Within MS-PBEl, Li2Al [Cmcm] (on the lattice of Ti2Al) (remark: doubtful: a control may not isolate what it is meant to, or may not be quite as described) is found to have a density of states within about 0.2 eV of the Fermi level of 0.323 states/eV per atom.

orthorhombic Cu$_{2}$SnS$_{2}$Te [Imm2, orthorhombic] was studied in GW (G0W0@HSE06), where its computed band gap equals 0.55 eV.

cubic TaSn [F$\bar{4}$3m, cubic] was studied in DFT (LDA), where its volume equals 29.2 Å³ per atom.

cubic Nb$_{4}$GaO$_{8}$ [F$\bar{4}$3m, cubic] was studied in DFT-PBEsol, where its density of states within about 0.4 eV of the Fermi level equals 0.401 states/eV per atom.

Within PET-OMat-S (machine-learned potential), tetragonal Cd$_{5}$OTe$_{4}$ [I$\bar{4}$m2, tetragonal] (at 1.5 GPa) is found to have a volume of 30.1 Å³ per atom.

Within DFT-PBEsol, tetragonal Co$_{2}$VGeSi$_{2}$ [P4/mmm, tetragonal] is found to have a density of 7.058 g/cm³, a mean distance to the nearest neighbour of 2.413 Å, a lattice constant a of 2.697 Å, a lattice constant c of 9.628 Å and a mean distance from the V site to its 8 nearest neighbours of 2.602 Å.

Within DFT (LDA), tetragonal dilithium cyanamide [I4/mmm, tetragonal] (+0.5% biaxial strain in the (001) plane) is found to have a volume of 11.1 Å³ per atom. Measurements on unstrained Li2CN2 (I4/mmm) find a volume of 11.78 Å³/atom (diffraction).

hemusite (Cu$_{6}$SnMoS$_{8}$) (at 2 GPa) was studied in DFT-HSE06, where its lattice constant a equals 10.76 Å, its density equals 4.543 g/cm³, its mean distance to the nearest neighbour equals 2.284 Å, its shortest distance from S to its first shell of neighbours equals 2.232 Å, its longest distance from S to its first shell of neighbours equals 2.404 Å and its change in volume equals -3.171 %. Experimentally, Cu6SnMoS8 (hemusite) at ambient pressure has a density of 4.469 g/cm³ (calculated from X-ray cell).

tetragonal FePdAl$_{2}$ [P4/mmm, tetragonal] was studied in DFT-PBEsol, where its bulk modulus equals 184 GPa.

Within DFT-r2SCAN, Ca2P2O7 [C2/m] is found to have a computed band gap of 5.99 eV. Experimentally, Ca2P2O7 (phase not stated) has an optical gap of 8.3 eV.

Within DFT-PBEsol, monoclinic zinc antimonate [C2/m, monoclinic] (on the lattice of ZnV2O6) is found to have a mean electron mass of 0.21 electron masses.

trigonal Mn$_{2}$Ga$_{2}$Si [P$\bar{3}$m1, trigonal] (spins ferromagnetic) was studied in mBEEF, where its density of states within about 0.4 eV of the Fermi level equals 0.499 states/eV per atom, its spin polarisation near the Fermi level equals -20.95 % and its largest spin moment on one atom equals 2.384 μB.